Simulation summary

Calculations on LiBiAlTaO6 [P4mm] with PBE yield an a-axis lattice constant of 3.943 Å, a unit-cell parameter c of 7.787 Å, a density ρ of 7.132 g cm⁻³, an average nearest-neighbor distance ⟨dNN⟩ of 2.009 Å and an average distance from Li to its 12 nearest neighbors of 2.728 Å. With mBJ, we obtain for Sb replacing Sn (Sb_Sn) (site 1 of 3) in ordered Sn0.5Si0.5C [P3m1] (1 in every 9 substituted) (remark: doubtful) a total magnetization of the cell of 0.125 μ_B and a largest on-site spin moment of 0.010 μ_B. With MACE-MPA-0 (machine-learned potential), we obtain for ordered Ge0.75Si0.25 [P3m1] a cell volume per atom of 22.7 A^3/atom. Calculations on a sheet of Bi4SSeTe4 [C2/m] (2 layers) with PBE+D3(BJ) yield a calculated minimum direct energy gap of 0.602 eV. With PBE, we obtain for a (001) slab of Th2S3-type Ti2O3 [Pnma] (8.2 Å thick film) an electron work function of 3.73 eV. When Ti2O3 (R-3c) is measured, the work function is 3.9 eV (single crystal, (10-12) face, UHV cleaved). Calculations on a (010) slab of CeLaAl2Si2 [Imm2] (8.5 Å thick film) with PET-OMat-S (machine-learned potential) yield a surface formation energy of 1.05 J m-2. Calculations on a neutral Nb monovacancy (V_Nb) in rock salt NbC [Fm-3m] (32-site supercell, μ_Nb at the Nb-rich limit) with SCAN (remark: doubtful: it includes the strain energy of another functional's geometry) yield an E_form of 4.41 eV. With PBEsol, we obtain for the (110) surface of LiBi [P4/mmm] (7.1 Å film) an electron work function of 4.25 eV. Calculations on macedonite (PbTiO3) with PBEsol (remark: doubtful) yield a unit-cell parameter c of 4.190 Å. Experimentally, it has a = 3.902, c = 4.143 Å (tetragonal perovskite). With r²SCAN+D4, we obtain for AlInN2 [P-4m2] a calculated bandgap of 1.60 eV. Experiment gives Al0.5In0.5N (alloy, wurtzite, P63mc) an optical gap of 2.56 eV (film, sputtered on sapphire, degenerate n-type 10^20-10^21 cm-3, Burstein-Moss shifted). Calculations on GeSiN2O [P21] with HSE06@PBE yield a calculated largest spacing between adjacent energy levels near the Fermi level of 5.372 eV and a calculated E_LUMO − E_HOMO of 5.372 eV. Calculations on a (100) slab of Ag2HgSiTe4 [I-42m] (6.2 Å thick film) with MACE-MPA-0 (machine-learned potential) yield a surface formation energy of 0.31 J m-2. Calculations on Hf3ZrO8 [Amm2] with AM05 yield a cell volume per atom of 11.0 A^3/atom. With SCAN, we obtain for Sb substituting for Pb in Pb2HfTiO6 [I4mm] (1 in 8) a total magnetization of the cell of 0.927 μ_B and a largest on-site spin moment of 0.532 μ_B. With PBE+D3(BJ), we obtain for I replacing Se (I_Se) in ordered GaSe0.25S0.75 [P3m1] (1 in every 4 substituted) an a-axis lattice constant of 3.663 Å, a unit-cell parameter c of 15.68 Å, a ⟨d⟩ from the doped site to its 3 NNs of 2.821 Å and a lattice volume change on a per-atom basis of 1.293 %. With optB88-vdW, we obtain for a (11-20) slab of anti-CdCl2-type Cs2O (6.2 Å thick film) an ionization potential of 2.64 eV. Calculations on a neutral In monovacancy (V_In) in ordered Sc0.6In0.4N [R-3m] (30 atoms/cell) with PBEsol (remark: doubtful) yield a total magnetization of the cell of 0.018 μ_B and a largest on-site spin moment of 0.002 μ_B. With PBEsol, we obtain for BaTi2As2O [P4/mmm] an a-axis lattice constant of 4.006 Å and a unit-cell parameter c of 7.235 Å. When it is measured, a = 4.046, c = 7.272 Å (powder). With HSE06, we obtain for zinc blende Si0.5Ge0.5 a calculated bandgap of 1.12 eV. Experiment gives Si0.5Ge0.5 (alloy, amorphous) an optical gap of 1.43 eV (film, hydrogenated a-Si,Ge:H, about 50 at.% Ge, magnetron sputtered, Tauc plot). With PBEsol, we obtain for MnCoGa2 [I4/mmm] a D(E) averaged from about 0.4 eV below to about 0.4 eV above EF of 0.678 states/eV per atom and a largest on-site spin moment of 2.541 μ_B. Calculations on beta-quartz SiO2 with PBEsol yield a formation enthalpy of -2.88 eV atom⁻¹. Measurements on SiO2 (tridymite) find a formation enthalpy of -3.138 eV/atom. Calculations on a (10-10) slab of PdNi [P-3m1] (6.9 Å thick film) with PBEsol yield a D(E) averaged from about 0.2 eV below to about 0.2 eV above EF of 1.719 states/eV per atom, a spin polarization ratio near the Fermi energy of -69.11 % and a largest on-site spin moment of 0.815 μ_B. Calculations on a neutral N monovacancy (V_N) (site 1 of 2) in beta-Si3N4 (28-site supercell, μ_Si at the Si-rich limit) with PBE (remark: doubtful) yield an E_form of 3.66 eV. Calculations on a 2D sheet of α-GeSe [Pnma] (1-layer slab) with rev-vdW-DF2 yield a conduction band minimum below the vacuum level of 3.54 eV. Measurements on GeSe (Pnma) find an electron affinity of 4.27 eV (ionisation energy less the band gap).